Computed values

compound & space group & system & theory & remark & result & measured \\
\hline
Ca3Pb & #221 & (110)-plane biaxial strain: +2% & PBEsol & doubtful: the average over energy may be far from the value at the Fermi level itself, and can even change the other way & density of states within about 0.2 eV of the Fermi level 0.738 states/eV per atom; mean Fermi velocity 1.688 10⁵ m/s & - \\
RbKBrI & #123 & (001)-plane biaxial strain: +2.4% & revPBE+D3 & - & mean electron effective mass 0.40 m_e & - \\
Sn3S4Se2 & #8 & - & PBE+D3(BJ) & - & shortest distance from Se to its first shell of neighbours 2.688 Å; longest distance from Se to its first shell of neighbours 2.711 Å & - \\
La3Ti2N3O4 & #119 & uniaxial strain ∥ [001]: -1.5%, transverse dimensions constant & PBEsol & - & hole mass (harmonic mean over directions) 0.530 m_e; energy relative to the unstrained cell 2.977 meV/atom; uniaxial stress, positive in tension -4.669 GPa & - \\
Pt2TlS3 & #164 & (0001)-plane biaxial strain: -1.5% & PBE & - & strain normal to the (0001) plane 2.365 % & - \\
ZrMoC2 & #166 & uniaxial strain ∥ [0001]: -3.6% & PBE & - & mean transverse strain 0.942 % & - \\
Mn3S2Se & #119 & - & LDA & not the ground state; doubtful: it includes the strain energy of another functional's geometry & formation energy -0.3 eV/atom & - \\
MgBe2As2 & #164 & - & vdW-DF-cx & doubtful & elastic constant C44 21.69 GPa; Poisson's ratio (Hill average) 0.331; longitudinal speed of sound in a polycrystal 6.772 km/s; transverse speed of sound in a polycrystal 3.407 km/s; elastic Debye temperature 450.4 K & - \\
Hf2ZrTiO8 & #115 & (001)-plane biaxial strain: +0.8% & LDA & - & lattice constant a 3.936 Å; lattice constant c 10.13 Å; density 6.601 g/cm³; mean distance to the nearest neighbour 2.003 Å; shortest distance from Zr to its first shell of neighbours 2.042 Å; strain normal to the (001) plane -1.020 % & - \\
Pb2TiSnO6 & #99 & - & B3LYP & - & calculated band gap 3.3 eV & - \\
PbBrI & #156 & +1.6% biaxial (0001) strain at constant perpendicular cell length & PBEsol & - & calculated band gap 2.3 eV & - \\
WMoS4 & - & freestanding sheet, biaxial in-plane strain ε = -1% & r²SCAN & - & ionization energy 6.0 eV & - \\
BaSrCoNiO5 & #47 & P = 6 GPa & PBE & - & density of states within about 0.2 eV of the Fermi level 0.746 states/eV per atom; spin polarisation near the Fermi level -87.07 %; largest spin moment on one atom 2.260 μB & - \\
NaSbTe2 & #166 & uniaxial strain ∥ [0001]: +1.2% & PBE+D3(BJ) & - & calculated band gap 0.7 eV & unstrained NaSbTe2 (alloy, Fm-3m): band gap = 0.47 eV \\
η2-AlCu & C2/m & +2.4% biaxial strain in the (001) plane, other dimensions held & rev-vdW-DF2 & - & density of states within about 0.2 eV of the Fermi level 0.210 states/eV per atom & - \\
TlF & #221 & - & HSE06@PBE & - & calculated band gap 1.3 eV & - \\
anti-K2NiF4-type Ba4Sb2O & - & - & PBE & - & calculated smallest direct gap 0.643 eV & - \\
CeYCo6B4 & #191 & (0001)-plane biaxial strain: -1.5% & r²SCAN & - & density of states within about 0.4 eV of the Fermi level 0.505 states/eV per atom; mean in-plane stress, positive in tension -5.628 GPa & - \\
LiSbOSe & #160 & lattice fixed to that of LiSbOS & PBEsol & - & mean electron effective mass 0.38 m_e & - \\
MgSnN2 & #160 & - & PBE & - & volume 14 Å³/atom & - \\
NaTaS3 & R3m & at 2 GPa & MACE-MPA-0 (machine-learned potential) & - & volume 22 Å³/atom & - \\
PrBi2O4I & P4/mmm & - & PBEsol & - & lattice constant a 3.960 Å; lattice constant c 9.444 Å; density 8.406 g/cm³; mean distance to the nearest neighbour 2.444 Å & a = 3.969, c = 9.619 Å (diffraction) \\
CrMoO6 & - & sheet, -1% biaxial strain in its plane & PBEsol & - & calculated band gap 1.2 eV & - \\
Cd2ZnSe3 & P3m1 & -0.75% biaxial strain in the (11-20) plane & PBEsol & - & hole mass (harmonic mean over directions) 0.190 m_e; energy relative to the unstrained cell 0.852 meV/atom; mean in-plane stress, positive in tension -0.596 GPa & - \\
ZrMoSe2Te2 & #8 & uniaxial strain ∥ [001]: +2% & PBE+D3(BJ) & - & lattice constant a 14.28 Å; lattice constant b 3.207 Å; lattice constant c 6.463 Å; density 6.904 g/cm³; mean distance to the nearest neighbour 2.657 Å; shortest distance from Se to its first shell of neighbours 2.526 Å & - \\
InGaN2 & Cm & +1.6% uniaxial strain along [100] & GLLB-SC & - & mean electron effective mass 0.09 m_e & - \\
SnSiO4 & I41md & +2.4% biaxial strain in the (001) plane, other dimensions held & r²SCAN+rVV10 & - & calculated band gap 2.8 eV & - \\
Sc3Ga2AlN6 & P3m1 & - & PET-MAD-S 1.6 (machine-learned potential) & - & bulk modulus 162 GPa & - \\
Sr2ZrSnO6 & I4/m & - & PBEsol & - & formation energy -2.9 eV/atom & - \\
zinc-blende CdTe & F-43m & +0.5% biaxial strain in the (110) plane & TPSS & - & energy relative to the unstrained cell 0.335 meV/atom; mean in-plane stress, positive in tension 0.298 GPa & - \\
Hg2Zn5S6Te & #160 & (0001)-plane biaxial strain: +1% & PBEsol & - & volume 22 Å³/atom & - \\
Ge3Si3N8 & #146 & - & PBE+D3(BJ) & - & mean electron effective mass 0.33 m_e & - \\